Simulation summary

LDA run on ordered GaP0.6As0.4 (R3m, #160), biaxial ε∥ = -0.75%, (0001) plane finished: calculated smallest direct gap = 0.639 eV [expt.: GaP0.6As0.4 (alloy, F-43m): smallest direct gap 2.16 eV (polycrystal, 1e+17 carriers per cm³, 300 K, electroreflectance)]
LDA run on Ga2Al2AsSb3 (R3m, #160) finished: calculated smallest direct gap = 0.148 eV
LDA run on ordered WSe0.5Te1.5, two-dimensional structure, uniaxially strained in-plane by +3%, normal to a shortest lattice vector finished: calculated smallest direct gap = 1.145 eV
HSE06@PBE run on InGa5P5As (P3m1), +2% uniaxial strain along [0001] finished: calculated smallest direct gap = 1.302 eV
PBE0@PBE run on α-GaPO4 (P3121) finished: calculated smallest direct gap = 7.211 eV [expt.: band gap 7.1 eV]
LDA run on WMoSe2Te2 (P3m1), at 0.5 GPa finished: calculated smallest direct gap = 1.197 eV
PBEsol run on LaAgO2 (R-3m, #166), [0001] axis strained uniaxially by +2% finished: calculated smallest direct gap = 3.105 eV
HSE06@PBE run on WSSe (P-6m2, #187), at 1 GPa finished: calculated smallest direct gap = 1.588 eV [expt.: WSSe (alloy, P63/mmc): optical gap 1.77 eV (1 layer, micro-photoluminescence peak)]
PBE run on SrPbSn2O6 (P4/mmm, #123) finished: calculated smallest direct gap = 1.921 eV
B3LYP run on ordered Hg0.5Zn0.5S (R3m, #160), at the lattice parameters of HgZnSe2 finished: calculated smallest direct gap = 1.467 eV
PBE run on Cd3HgS3Se (Pm, #6) finished: calculated smallest direct gap = 0.435 eV
PBE run on Hf2TiS3Se3 (P3m1, #156), biaxial ε∥ = +1.2%, (0001) plane finished: calculated smallest direct gap = 0.234 eV
HSE06 run on Ga2Al3BN6 (P3m1, #156) finished: calculated smallest direct gap = 4.164 eV
PBEsol run on ordered Sn0.5Ge0.5O2 (P-42_1m, #113), +1.5% [001]/[110] shear strain finished: calculated smallest direct gap = 0.952 eV
HSE06@PBE run on ordered In0.5Al0.5As (Pmn2_1, #31) finished: calculated smallest direct gap = 1.351 eV
HSEsol run on zinc-blende boron monophosphide, under uniaxial strain of -1.5% in the [111] direction, other dimensions fixed finished: calculated smallest direct gap = 4.180 eV [expt.: BP (F-43m): smallest direct gap 4.25 eV (film, photo- and electroreflectance)]